First-principles data

Task: estimate the DFT-HSE06 result for PtPd$_{3}$ (#187) (lattice parameters set to PtAu$_{3}$ values).
Answer: theoretical band gap 0.0 eV

In experiments on SnS2 (2H polytype, hexagonal layered, P-3m1), the band gap is 2.25 eV (single crystal, 300 K, FTIR optical absorption).
Q: What does DFT-PBEsol give for SnS2 (Pa-3) (remark: doubtful: the gap is so narrow that the bands may be crossed or inverted)?
A: The theoretical band gap is 0.1 eV.

Q: What does DFT-HSE06 give for Cd$_{2}$SnZn$_{2}$Te$_{5}$ (#44)?
A: The theoretical band gap is 1.5 eV.

Q: What does HISS give for Ag$_{3}$AlGa$_{2}$O$_{6}$ (#12)?
A: The theoretical band gap is 3.2 eV.

Task: estimate the DFT-HSE06 result for BiAlO3 (R3c) (on the lattice of InAlO3).
Answer: theoretical band gap 3.9 eV

Q: What does DFT-HSE06 give for elpasolite Cs2KScCl6 (Fm-3m)?
A: The theoretical band gap is 5.7 eV.

Task: estimate the SCAN+rVV10 result for LaPd$_{4}$Zn (#65).
Answer: theoretical band gap 0.0 eV

Q: What does DFT (LDA) give for Ti2CO (P-3m1) (on the lattice of Ti2CN)?
A: The theoretical band gap is 0.0 eV.

Task: estimate the DFT (LDA) result for In$_{4}$BAs$_{4}$Sb (#160).
Answer: theoretical band gap 0.0 eV

Q: What does DD-r2SCANH give for strontium hexafluoroplumbate(IV) (#225) (lattice parameters set to SrThF$_{6}$ values)?
A: The theoretical band gap is 9.8 eV.

Q: What does GAM give for Rb2CdZnF6 (Fm-3m)?
A: The theoretical band gap is 3.9 eV.

Task: estimate the DFT-HSE06 result for Hf$_{4}$CN$_{3}$ (#38).
Answer: theoretical band gap 0.0 eV

In experiments on HfO2 (P21/c), the band gap is 5.8 eV (monoclinic).
Task: estimate the DD-RSH-CAM result for monoclinic hafnium dioxide.
Answer: theoretical band gap 6.8 eV

Task: estimate the M08-HX result for half-Heusler HfRhAs (#216).
Answer: theoretical band gap 3.2 eV

Q: What does BLYP give for WMoVC3 (P-6)?
A: The theoretical band gap is 0.0 eV.

Q: What does PBEsol+DMFT give for Ca2HfTiSb4 (P2/m)?
A: The theoretical band gap is 0.0 eV.

Q: What does DFT-r2SCAN give for γ-CsPbI3 (Pnma) (-2.4% uniaxial strain along [100])?
A: The theoretical band gap is 2.8 eV.

Q: What does DFT-HSE06 give for Zr$_{4}$GaSi (#97)?
A: The theoretical band gap is 0.0 eV.

Q: What does r2SCAN+rVV10 give for Co$_{2}$RhAl$_{3}$ (#65)?
A: The theoretical band gap is 0.0 eV.

Q: What does DFT-HSE06 give for HgGa$_{4}$P$_{4}$Te (#160) (lattice parameters set to HgGa$_{4}$P$_{4}$Se values)?
A: The theoretical band gap is 0.5 eV.

Task: estimate the evGW0@PBEsol result for SrLa2Se2F4 (I4/mmm).
Answer: theoretical band gap 3.2 eV

Task: estimate the mBEEF result for ZrCuPdAl (#216) (lattice parameters set to ZrIrPdAl values).
Answer: theoretical band gap 0.0 eV

Task: estimate the r2SCAN+rVV10 result for ZrW$_{2}$S$_{5}$Se (#8) (biaxially strained by +1.5% in the (001) plane).
Answer: theoretical band gap 0.0 eV

Q: What does TPSS give for Sr$_{2}$YS$_{3}$ (#164)?
A: The theoretical band gap is 0.0 eV.